First-principles data

orthorhombic Pd5Ag2Si3 [Cmc21, no. 36] by DFT (r2SCAN) -> formation energy -0.45 eV per atom
tetragonal Mn4Cu2Au2N [I4/mmm, no. 139], (100) slab by DFT (r2SCAN) -> surface energy 1.33 J/m²
TiTa3N6 [Ia-3] by DFT (r2SCAN) -> volume 11.4 Å³ per atom
tetragonal Fe4CoBe2Si [I4/mcm, no. 140] by DFT (r2SCAN) -> bulk modulus 167 GPa
hcp Co [P63/mmc] by DFT (r2SCAN) -> volume 10.6 Å³ per atom [experimental value: volume 11.08 Å³/atom (diffraction)]
monoclinic K10MgSc8GeS20 [P2/m, no. 10], (130) slab by DFT (r2SCAN) -> surface energy 0.46 J/m²
hexagonal ScSi3N5 [P63/mmc, no. 194] by DFT (r2SCAN) -> calculated band gap 1.56 eV
orthorhombic CuFeO2 [Amm2, no. 38] by r²SCAN+U -> gain of the lowest order found, collinear or not, over the try's own 4.9 meV per magnetic atom, gain of a non-collinear order with the crystal held 4.0 meV per magnetic atom, angle between the nearest spins that lie on no one line 120 °, gain of a non-collinear order over the lowest collinear one 4.9 meV per magnetic atom, gain of a non-coplanar order over the lowest flat or collinear one 0.0 meV per magnetic atom, lead of the lowest order, collinear or not, over parallel spins 126 meV per magnetic atom
orthorhombic ordered GaSb0.5As0.5 [Pna21, no. 33] by r²SCAN+rVV10 -> bulk modulus 64 GPa
cubic MoCrGa8 [Pm-3m, no. 221] by DFT (r2SCAN) -> shear modulus 70 GPa, Young's modulus 167 GPa
Ti3Mn2N [R32], (10-11) surface by DFT (r2SCAN) -> surface energy 2.34 J/m²
B1 RbI by DFT (r2SCAN) -> calculated least direct gap 4.45 eV [experimental value: band gap 6.3 eV (NaCl structure)]
triclinic IrPtSnSiSb [P1, no. 1] by r²SCAN+rVV10 -> volume 19.2 Å³ per atom
SrFe4O7 [P-31c] by r²SCAN+U -> largest atomic moment 3.95 μB, magnetisation 0.00 T, lead of parallel spins over the best other order -283 meV per magnetic atom
rhombohedral Ni4Cu [R-3m, no. 166] by DFT (PBEsol) -> shear modulus 96 GPa, Young's modulus 251 GPa
monoclinic Mg3Mn2N4 [C2/m, no. 12] by hybrid DFT (HSE06) -> net magnetic moment 0.00 μB per atom